Simulation summary

ordered Sn0.5Si0.5O2 [Cmmm]
functional: HSE06@PBE
calculated band gap Eg: 4.03 eV

PbGeSSe [Pmn21], (100) surface, 8.0 Å film
functional: HSE06@PBE
calculated band gap Eg: 1.38 eV

In4Ga2SeS5, free-standing 2D crystal
functional: PBE0@PBE
calculated band gap Eg: 3.13 eV

Mg2ZnO3 [I4/mmm]
functional: GGA-PBE
calculated band gap Eg: 2.40 eV

MoSTe [Cm]
functional: HSE06@PBE
calculated band gap Eg: 1.22 eV

ordered Ga0.75Al0.25N [C2/m], (010) slab, t_film = 6.0 Å
functional: GGA-PBE
calculated band gap Eg: 0.00 eV
observed: Ga0.75Al0.25N (alloy, amorphous): optical gap 4.1 eV (film, from transmission cutoff near 300 nm, UV-visible transmission)

HgCd2S2Se [P3m1], (11-20) slab, t_film = 6.4 Å
functional: HSE
calculated band gap Eg: 2.19 eV

ordered TiSi0.5Ge0.5 [P-6m2], (010) slab, t_film = 3.5 Å
functional: GGA-PBEsol
calculated band gap Eg: 0.00 eV

rock-salt titanium(IV) carbide [Fm-3m], (110) slab, t_film = 6.1 Å
functional: GGA-PBE
calculated band gap Eg: 0.00 eV

Fe3Co2Pd [P4/mmm]
functional: PW91
calculated band gap Eg: 0.00 eV

ordered CdSe0.5Te0.5 [P3m1], (11-20) slab, t_film = 8.9 Å
functional: GGA-PBEsol
calculated band gap Eg: 1.52 eV

Cs2SnBr2I4 [Imm2], (110) slab, t_film = 19.8 Å
functional: HSE06@PBE
calculated band gap Eg: 1.21 eV
observed: Cs2SnBr2I4 (alloy, Fm-3m): optical gap 1.4 eV (film, UV-vis-NIR absorption edge)

B2 cobalt monoaluminide, (110) slab, t_film = 10.0 Å
functional: revPBE
calculated band gap Eg: 0.00 eV
observed: bulk CoAl (Pm-3m): band gap 0 eV (metallic, no gap)

RhNiAs [P4/nmm]
functional: r²SCAN
calculated band gap Eg: 0.00 eV

ordered In0.5Al0.5P0.5As0.5 [R3m]
functional: r²SCAN
calculated band gap Eg: 1.36 eV

ordered In0.5Ga0.5S, free-standing 2D crystal
functional: GGA-PBEsol
calculated band gap Eg: 2.09 eV